{"formula": "gamma-InSe", "sg": "R3m", "xc": "HSE06+D3", "a [angstrom]": 4.028, "lattice constant c [angstrom]": 25.70, "mass density [g/cm^3]": 5.347, "nearest-neighbor distance averaged over all atoms [angstrom]": 2.640, "distance from selenium to the closest atom in its first coordination shell [angstrom]": 2.639, "longest Se bond length in the first coordination shell [angstrom]": 2.640, "observed": "a = 4, c = 24.946 Å (γ-3R, single crystal), density = 5.59 g/cm³ (rhombohedral)"}
{"formula": "V₂MoSe₆", "sg": "P-6m2", "case": "under uniaxial strain of +2% in the [11-20] direction", "xc": "r²SCAN+rVV10", "a [angstrom]": 3.328, "lattice constant c [angstrom]": 19.93, "mass density [g/cm^3]": 5.763, "nearest-neighbor distance averaged over all atoms [angstrom]": 2.499, "distance from selenium to the closest atom in its first coordination shell [angstrom]": 2.485, "longest Se bond length in the first coordination shell [angstrom]": 2.546}
{"formula": "Mn3Ge", "sg": "I4/mmm", "xc": "DFT (PBEsol)", "a [angstrom]": 3.673, "lattice constant c [angstrom]": 6.977, "mass density [g/cm^3]": 8.376, "nearest-neighbor distance averaged over all atoms [angstrom]": 2.533, "observed": "a = 3.816, c = 7.261 Å (tetragonal D0_22 Heusler)"}
{"formula": "Tl2RuCl2Br4", "sg": "C2/m", "xc": "r2SCAN meta-GGA", "a [angstrom]": 11.96, "unit cell dimension b [angstrom]": 7.409, "lattice constant c [angstrom]": 7.548, "mass density [g/cm^3]": 5.716, "nearest-neighbor distance averaged over all atoms [angstrom]": 2.626, "lattice angle β of the conventional cell [deg]": 128.5}
{"formula": "MgBe₂Zn₂S₅", "sg": "R3m", "case": "ordering with R3m symmetry, 20% of pairs unlike", "xc": "HSE06 hybrid DFT", "a [angstrom]": 3.695, "lattice constant c [angstrom]": 45.97, "mass density [g/cm^3]": 3.055, "nearest-neighbor distance averaged over all atoms [angstrom]": 2.218}
{"formula": "SiH4", "sg": "I-43m", "case": "-2.4% biaxial strain in the (111) plane", "xc": "HSE06+D3", "remark": "doubtful: two programs disagree under rVV10", "a [angstrom]": 5.128}
{"formula": "CBrN", "sg": "Pmmn", "case": "(010) biaxial strain, ε = +0.8%", "xc": "HSE06+D3", "a [angstrom]": 4.175, "unit cell dimension b [angstrom]": 5.998, "lattice constant c [angstrom]": 5.786, "mass density [g/cm^3]": 2.428, "nearest-neighbor distance averaged over all atoms [angstrom]": 1.364, "distance from nitrogen to the closest atom in its first coordination shell [angstrom]": 1.157, "observed": "unstrained CBrN (Pmmn): density = 2.005 g/cm³"}
{"formula": "V6MoFe", "sg": "P4/mmm", "case": "+1.6% biaxial strain in the (001) plane", "xc": "r2SCAN meta-GGA", "a [angstrom]": 4.247, "lattice constant c [angstrom]": 5.889, "mass density [g/cm^3]": 7.152, "nearest-neighbor distance averaged over all atoms [angstrom]": 2.572, "distance from vanadium to the closest atom in its first coordination shell [angstrom]": 2.560, "longest V bond length in the first coordination shell [angstrom]": 3.030}
{"formula": "In₅AlGa₂PAs₇", "sg": "Pm", "case": "(100) biaxial strain, ε = -4.5%", "xc": "HSE06 hybrid DFT", "a [angstrom]": 8.625, "unit cell dimension b [angstrom]": 3.993, "lattice constant c [angstrom]": 11.33, "mass density [g/cm^3]": 5.517, "nearest-neighbor distance averaged over all atoms [angstrom]": 2.486, "distance from gallium to the closest atom in its first coordination shell [angstrom]": 2.418}
{"formula": "In₂ZnN", "sg": "Cmcm", "xc": "r2SCAN meta-GGA", "a [angstrom]": 3.352, "unit cell dimension b [angstrom]": 16.58, "lattice constant c [angstrom]": 4.868, "mass density [g/cm^3]": 7.586, "nearest-neighbor distance averaged over all atoms [angstrom]": 2.423}
{"formula": "V₃MnIr₄", "sg": "Cmmm", "xc": "r2SCAN meta-GGA", "remark": "doubtful", "a [angstrom]": 7.154, "unit cell dimension b [angstrom]": 7.828, "lattice constant c [angstrom]": 3.941, "mass density [g/cm^3]": 14.69, "nearest-neighbor distance averaged over all atoms [angstrom]": 2.614}
{"formula": "KH₂PO₃S", "sg": "Cm", "case": "(001) biaxial strain, ε = +3%", "xc": "DFT (PBEsol)", "a [angstrom]": 6.684, "unit cell dimension b [angstrom]": 6.442, "lattice constant c [angstrom]": 5.851, "mass density [g/cm^3]": 2.135, "nearest-neighbor distance averaged over all atoms [angstrom]": 1.509, "strain along the (001) plane normal [%]": -1.376, "observed": "KH2PO3S (Cm): a = 6.549, b = 6.317, c = 5.894 Å (293 K, X-ray diffraction, on the paper's own axes)"}
{"formula": "Rh₂Ni₃", "sg": "I4/mmm", "xc": "DFT (PBEsol)", "a [angstrom]": 2.601, "mass density [g/cm^3]": 10.83, "nearest-neighbor distance averaged over all atoms [angstrom]": 2.505}
{"formula": "Mn₅Si₃", "sg": "P6₃/mcm", "xc": "r2SCAN meta-GGA", "a [angstrom]": 6.678, "lattice constant c [angstrom]": 4.529, "mass density [g/cm^3]": 6.816, "nearest-neighbor distance averaged over all atoms [angstrom]": 2.286, "distance from manganese to the closest atom in its first coordination shell [angstrom]": 2.264, "longest Mn bond length in the first coordination shell [angstrom]": 2.835, "observed": "a = 6.912, c = 4.81 Å (hexagonal), density = 6.01 g/cm³ (hexagonal)"}
{"formula": "Mo6MnFeAl4C4", "sg": "Cm", "case": "+2.4% uniaxial strain along [010]", "xc": "DFT (PBEsol)", "a [angstrom]": 26.32, "unit cell dimension b [angstrom]": 3.042, "lattice constant c [angstrom]": 5.124, "mass density [g/cm^3]": 6.954, "nearest-neighbor distance averaged over all atoms [angstrom]": 2.197, "distance from manganese to the closest atom in its first coordination shell [angstrom]": 1.930}
{"formula": "Ba₂BiTaO₆", "sg": "Pmm2", "xc": "DFT (PBEsol)", "a [angstrom]": 4.061, "unit cell dimension b [angstrom]": 7.980, "lattice constant c [angstrom]": 5.380, "mass density [g/cm^3]": 7.244, "nearest-neighbor distance averaged over all atoms [angstrom]": 2.127, "minimum nearest-neighbour distance for Bi [angstrom]": 2.197}
{"formula": "SnSi3O8", "sg": "Immm", "xc": "r2SCAN meta-GGA", "a [angstrom]": 5.645, "unit cell dimension b [angstrom]": 6.039, "lattice constant c [angstrom]": 6.248, "mass density [g/cm^3]": 5.160, "nearest-neighbor distance averaged over all atoms [angstrom]": 1.799, "distance from silicon to the closest atom in its first coordination shell [angstrom]": 1.755}
{"formula": "Sc₆AlGaO₂", "sg": "Fmmm", "case": "under uniaxial strain of -1% in the [010] direction", "xc": "r2SCAN meta-GGA", "a [angstrom]": 6.587, "unit cell dimension b [angstrom]": 8.385, "lattice constant c [angstrom]": 12.23, "mass density [g/cm^3]": 3.918, "nearest-neighbor distance averaged over all atoms [angstrom]": 2.351, "distance from gallium to the closest atom in its first coordination shell [angstrom]": 3.043}
{"formula": "Co₂Ag₂Cu₃", "sg": "R3m", "xc": "DFT (PBEsol)", "a [angstrom]": 2.625, "lattice constant c [angstrom]": 44.89, "mass density [g/cm^3]": 9.745, "nearest-neighbor distance averaged over all atoms [angstrom]": 2.549, "distance from cobalt to the closest atom in its first coordination shell [angstrom]": 2.487, "longest Co bond length in the first coordination shell [angstrom]": 2.715}
{"formula": "RbGaHf₂O₆", "sg": "P4/mmm", "case": "at 2.5 GPa", "xc": "r2SCAN meta-GGA", "a [angstrom]": 5.939, "lattice constant c [angstrom]": 4.025, "mass density [g/cm^3]": 7.114, "nearest-neighbor distance averaged over all atoms [angstrom]": 2.056, "distance from gallium to the closest atom in its first coordination shell [angstrom]": 1.907, "longest Ga bond length in the first coordination shell [angstrom]": 1.907}
{"formula": "TaW₆Al", "sg": "P4/mmm", "xc": "r2SCAN meta-GGA", "a [angstrom]": 4.489, "lattice constant c [angstrom]": 6.369, "mass density [g/cm^3]": 16.96, "nearest-neighbor distance averaged over all atoms [angstrom]": 2.749}
{"formula": "NbAg₃", "sg": "P4/nmm", "xc": "r2SCAN meta-GGA", "a [angstrom]": 2.829, "lattice constant c [angstrom]": 17.41, "mass density [g/cm^3]": 9.930, "nearest-neighbor distance averaged over all atoms [angstrom]": 2.829, "distance from niobium to the closest atom in its first coordination shell [angstrom]": 2.829, "longest Nb bond length in the first coordination shell [angstrom]": 3.027}
{"formula": "VRu₃O₈", "sg": "C2/m", "case": "at 5 GPa", "xc": "DFT (PBEsol)", "a [angstrom]": 9.197, "unit cell dimension b [angstrom]": 5.581, "lattice constant c [angstrom]": 4.643, "mass density [g/cm^3]": 6.720, "nearest-neighbor distance averaged over all atoms [angstrom]": 1.892, "mean distance between the vanadium site and the 6 closest atoms [angstrom]": 1.879}
{"formula": "Sc2IrAgAl4", "sg": "Amm2", "xc": "r2SCAN meta-GGA", "a [angstrom]": 6.803, "unit cell dimension b [angstrom]": 4.197, "lattice constant c [angstrom]": 9.822, "mass density [g/cm^3]": 5.896, "nearest-neighbor distance averaged over all atoms [angstrom]": 2.602}